Calculated properties

Cd₅S₄Te (I4/m) / LDA / computed E_gap: 0.0 eV [measured: CdS0.8Te0.2 (alloy, wurtzite, P63mc): optical gap 2.0 eV (film, direct allowed transition, optical transmission)]
NbZrHfN₃ (Imm2), ε_[100] = -2%, uniaxial / PBE / computed E_gap: 0.0 eV
GaN (P6₃/mmc) / LDA (VWN) / computed E_gap: 1.2 eV [measured: GaN (wurtzite, P63mc): band gap 3.4 eV (at Γ)]
MoWS₂Se₂ (P3m1) / GFN1-xTB (tight binding) / computed E_gap: 1.1 eV [measured: MoWS2Se2 (alloy, P63/mmc): optical gap 1.74 eV (nanostructure, UV-Vis absorbance)]
Hf₂Cu₂RbCsN₄ (I4̄2m), +1.5% biaxial strain parallel to (001), zero out-of-plane strain / PBEsol (remark: doubtful: the gap is so narrow that the bands may be crossed or inverted) / computed E_gap: 0.0 eV
SnHfO₄ (Pmmn), at p = 8 GPa / HSE06@PBE / computed E_gap: 3.8 eV
W₂SiGeO₈ (Pm) / r²SCAN (remark: doubtful: the gap is so narrow that the bands may be crossed or inverted) / computed E_gap: 0.1 eV
Zn₃MgS₄ (Pm), ε_[010] = -1.2%, uniaxial / HSE06@PBE / computed E_gap: 3.6 eV [measured: Zn0.75Mg0.25S (alloy, P63mc): band gap 3.95 eV (film, 300 K, optical transmission)]